Simulation summary

Calculations on trigonal In₃GaSe₃S [P3m1] with PBE+D3(BJ) yield a lattice constant a of 3.917 Å, a lattice constant c of 16.41 Å, a density of 5.204 g/cm³, a mean distance to the nearest neighbour of 2.582 Å, a shortest distance from S to its first shell of neighbours of 2.541 Å and a longest distance from S to its first shell of neighbours of 2.541 Å.

Calculations on rhombohedral LaRh₃ [R3̄m] (pressure: 12 GPa) with DFT (PBEsol) yield a lattice constant a of 5.166 Å, a lattice constant c of 25.77 Å, a density of 11.23 g/cm³, a mean distance to the nearest neighbour of 2.681 Å, a shortest distance from La to its first shell of neighbours of 2.983 Å and a longest distance from La to its first shell of neighbours of 3.602 Å. In experiments on LaRh3 (R-3m) at ambient pressure, a = 5.326, c = 26.46 Å (diffraction).

Calculations on rhombohedral Al₃NO₃ [R3̄m] with DFT (PBEsol) yield a lattice constant a of 5.629 Å, a lattice constant c of 14.00 Å, a density of 3.707 g/cm³, a mean distance to the nearest neighbour of 1.854 Å, a shortest distance from Al to its first shell of neighbours of 1.819 Å and a longest distance from Al to its first shell of neighbours of 1.973 Å. When Al3NO3 (cubic, Fd-3m) is measured, the density is 3.78 g/cm³ (calculated from lattice parameter).

With r2SCAN meta-GGA, we obtain for orthorhombic TaSiCSn [Pmm2] (pressure: 10 GPa) a lattice constant a of 2.915 Å, a lattice constant b of 2.988 Å, a lattice constant c of 7.235 Å, a density of 8.953 g/cm³, a mean distance to the nearest neighbour of 2.102 Å and a shortest distance from Ta to its first shell of neighbours of 2.643 Å.